r2SCAN+rVV10 run on 3R-WSe₂ (space group R3m) finished: volume = 20.7 Å³ per atom [measured: WSe2 (P63/mmc): volume = 20.26 Å³/atom (diffraction)]
r2SCAN run on Ba₃Pt₄As₄ (017) (space group Immm) finished: work function = 3.47 eV